CsAl3(Se2O5)3(SeO3)2 (P-62c): calculated and measured properties

Volume
- calculated, r2SCAN+rVV10: 14.57 Å³/atom
- calculated, r2SCAN: 14.97 Å³/atom
- experiment: 14.72 Å³/atom (293 K, diffraction)